Calculated properties

r2SCAN predicts that Ta2Si [P-3m1] (-1% biaxial strain in the (10-10) plane) has a volume per atom of 17.4 Å³ per atom.
MACE-MPA-0 (machine-learned potential) predicts that CsRb2Ir3Se6 [Cm, #8] (remark: without LO-TO splitting) has a top zone-centre optical mode of 201 cm⁻¹.
r2SCAN+rVV10 gives FeTaO4 (iron(III) tantalate) [I-4m2, #119] ((001)-plane biaxial strain: -1.2%) (remark: doubtful: the result may have an error that comes from the set-up or the analysis) a max. atomic spin moment m_s of 3.929 Bohr magnetons. In experiments on unstrained FeTaO4 (P42/mnm), the ordered moment is 2.96 μB (for Fe, 77 K).
PBEsol predicts that K2SrSnS4 [I-42m] (-3% biaxial strain in the (001) plane) has a static k value of 9.7.
PBEsol predicts that cubic strontium chloride ((001)-plane biaxial strain: -3%) has a lowest optical phonon frequency at Γ (imaginary shown as negative) of 155.6 cm⁻¹, an average κ_L at 300 K of 3.856 W/(m K), a lattice thermal conductivity κ_⊥ (normal to c) at 300 K of 3.972 W/(m K), a κ_ph ∥ c at 300 K of 3.624 W/(m K) and a κ_l,avg (300 K, no isotope scattering) of 3.893 W/(m K). In the lab, unstrained SrCl2 (Fm-3m) shows a thermal conductivity of 2.2074 W/(m K) (ceramic, 299.01 K, hot pressed with 3 vol% TiO2, corrected for TiO2 and radiation, radial heat flow), a thermal conductivity of 2.3 W/(m K) (300 K) and a thermal conductivity of 2.2074 W/(m K) (ceramic, 299.01 K, 99% dense, hot pressed with 3 vol% TiO2, corrected for radiation and TiO2, radial heat flow).
SevenNet-l3i5 (machine-learned potential) predicts that NaTbO2 [I41/amd] has a formation energy of -2.79 eV atom⁻¹.
PBEsol predicts that AgBS2 [I-42d, #122] has a harmonic average of the effective mass of holes over crystal directions of 0.705 mₑ, a G_Hill of 21.52 GPa, a VRH Young's modulus of 60.45 GPa, a C11 of 154.1 GPa, a C12 of 92.42 GPa and a C13 of 88.21 GPa.
PET-MAD-S 1.6 (machine-learned potential) predicts that MgLaY [I4mm] has a lowest optical phonon frequency at Γ (imaginary shown as negative) of 46.87 cm⁻¹.
HSE06+D3(BJ) predicts that alpha-Bi2SeO5 has a volume per atom of 15.5 Å³ per atom. Measurements on Bi2SeO5 (Aem2) find a volume of 15.91 Å³/atom (293 K, diffraction).
HSE06 gives Cd2Zn4SeS5 [P1] a formation energy of -0.89 eV atom⁻¹.
PET-MAD-S 1.6 (machine-learned potential) predicts that Ba2AuP [Fm-3m, #225] (remark: without LO-TO splitting) has a top zone-centre optical mode of 142 cm⁻¹.
HISS predicts that BaSrGa2Ge2 [P4mm, #99] has a theoretical E_g of 0.00 eV.